First-principles data

Hf4SSe7 (Cm) (+2.4% biaxial strain in the (100) plane, other dimensions held) was studied in MACE-MPA-0+D3(BJ) (machine-learned potential), where its energy difference ΔE with respect to the unstrained lattice equals 10.72 meV/atom and its ⟨σ_∥⟩ (tension positive) equals 2.879 GPa.
Within SevenNet-0 (machine-learned potential), YHf2Zr (Pmm2) is found to have a lowest optical-branch frequency at the BZ center (negative for an imaginary mode) of 42.83 cm^-1.
beta-Ga2O3 (C2/m) was studied in MACE-MPA-0+D3(BJ) (machine-learned potential), where its ΔH_f equals -2.09 eV per atom. Measurements on Ga2O3 (C2/m) find a formation enthalpy of -2.2459 eV/atom (298 K).
Within r2SCAN, LiNb2O5 (Pnma) is found to have a calculated density of 4.222 g cm⁻³, a mean nearest-neighbour distance of 1.886 Å, an a-axis lattice constant of 7.699 Å, a b lattice parameter of 7.160 Å, a c of 7.784 Å and an average first-shell bond length around the Nb site of 1.871 Å.
Within PBE, YScAlN3 (I4mm) (at 6 GPa) is found to have a computed minimum direct band gap of 0.498 eV.
Within r2SCAN, Tl3Mn2F7 (No. 139) is found to have a magnetic moment of 0.00 μB/atom.
Mg2CdZn3O6 (P3m1) (+2% biaxial strain in the (11-20) plane) was studied in PBE+D3, where its directionally averaged hole effective mass (harmonic mean) equals 1.150 m₀.
wurtzite GaAs (P63mc) was studied in GFN1-xTB (tight binding), where its polycrystalline shear modulus in the Voigt-Reuss-Hill approximation equals 29.91 GPa, its Young's modulus (Voigt–Reuss–Hill average) equals 76.14 GPa, its E − E_ZB equals 4.90 meV/atom, its ν_H equals 0.273, its estimated Vickers hardness (empirical correlation) equals 4.516 GPa and its longitudinal acoustic velocity (polycrystalline average) equals 4.381 km s⁻¹. As measured, GaAs (F-43m) has a shear modulus of 46.6 GPa, a Young's modulus of 119 GPa (single crystal), a Poisson's ratio of 0.244 (isotropic average of measured elastic constants), a Knoop hardness of 731 kgf/mm² (298 K) and a longitudinal speed of sound of 5.09 km/s (298 K).
HfZrVRe3 (No. 186) (under biaxial strain of -1.5% in the (0001) plane) was studied in LAK, where its DOS within ~0.4 eV of E_F equals 0.628 states/eV per atom.
Ba2TiSnO6 (No. 225) was studied in PBE, where its static k value equals 36.5.
Mg2HfZrO6 (No. 123) was studied in r2SCAN (remark: without LO-TO splitting), where its maximum zone-center phonon frequency (no LO-TO splitting) equals 873 cm^-1.
Al4N3P (No. 38) was studied in PBEsol (remark: without LO-TO splitting), where its maximum zone-center phonon frequency (no LO-TO splitting) equals 662 cm^-1.
Within r2SCAN, an ultrathin sheet of PbSe is found to have a computed E_gap of 1.67 eV.
Within AM05, vacancy-ordered double perovskite Cs2TiCl6 is found to have a mean atomic volume of 32.2 A^3/atom. As measured, it has a volume of 29.64 Å³/atom (diffraction).
Within r²SCAN+D3(BJ), CdMg2ZnO4 (No. 38) (under biaxial strain of +2.4% in the (001) plane) is found to have a computed E_gap of 1.95 eV.
Within PET-OMAD-S (machine-learned potential), Ga2CS (No. 156) (remark: without LO-TO splitting) is found to have a maximum zone-center phonon frequency (no LO-TO splitting) of 615 cm^-1.
Ni2In3 (No. 164) (pressure: 16 GPa) was studied in PET-OMAD-S (machine-learned potential), where its mean atomic volume equals 15.5 A^3/atom. In the lab, Ni2In3 (P-3m1) at ambient pressure shows a volume of 17.65 Å³/atom (diffraction).
Within PBEsol, K2AgMnF6 (Fm-3m) is found to have a calculated density of 3.855 g cm⁻³, a mean nearest-neighbour distance of 2.189 Å, an a-axis lattice constant of 8.489 Å and an average distance from the Mn site to its 6 nearest neighbors of 1.938 Å.
Within LDA, Cd8S2Se3Te3 (Pm) (remark: doubtful: it includes the strain energy of another functional's geometry) is found to have a ΔH_f of -0.43 eV per atom.
SrScCu10 (No. 191) (pressure: 16 GPa) was studied in PBE, where its computed E_gap equals 0.00 eV.
Within revTPSS, cubic perovskite PbSnO3 is found to have a CBM effective mass of 0.24 m₀.
Y2Mn2O7 (Fd-3m) was studied in PBEsol, where its ΔH_f equals -2.73 eV per atom.
Within PBE, MgCdGa4O8 (No. 216) (under biaxial strain of +1% in the (001) plane) is found to have an energy difference ΔE with respect to the unstrained lattice of 1.028 meV/atom and a ⟨σ_∥⟩ (tension positive) of 1.560 GPa.
Fe6Zn2CSe (No. 123) was studied in MACE-MPA-0 (machine-learned potential) (remark: without LO-TO splitting), where its maximum zone-center phonon frequency (no LO-TO splitting) equals 938 cm^-1.
Within PBEsol, Cd2SeTe (R3m) is found to have a mean atomic volume of 31.8 A^3/atom.
Within PBEsol, Ga8As7P (No. 156) (under biaxial strain of -2.4% in the (0001) plane) is found to have an energy difference ΔE with respect to the unstrained lattice of 14.37 meV/atom and a ⟨σ_∥⟩ (tension positive) of -4.474 GPa.
Within PBE, CsAsF6 (No. 148) (remark: doubtful: the cell is unstable against strain in DFT) is found to have an elastic tensor component C11 of -7.12 GPa, an elastic tensor component C12 of -19.59 GPa, an elastic tensor component C13 of -10.52 GPa, an elastic tensor component C33 of 15.44 GPa and an elastic tensor component C44 of 2.31 GPa.
Within PET-OMat-S (machine-learned potential), FeCo2Pd (No. 47) is found to have a ΔH_f of 0.05 eV per atom.
Within r2SCAN, KLaGeO4 (No. 129) is found to have a ΔH_f of -2.57 eV per atom.
Cs3LiGe4 (No. 62) was studied in PBEsol, where its mean atomic volume equals 34.0 A^3/atom.
Within PET-OMAD-S+D3(BJ) (machine-learned potential), W4SSe7 (No. 156) (under biaxial strain of -1% in the (0001) plane) is found to have an energy difference ΔE with respect to the unstrained lattice of 3.144 meV/atom and a ⟨σ_∥⟩ (tension positive) of -2.750 GPa.
Ge2STe (No. 8) was studied in PBE, where its computed E_gap equals 0.68 eV.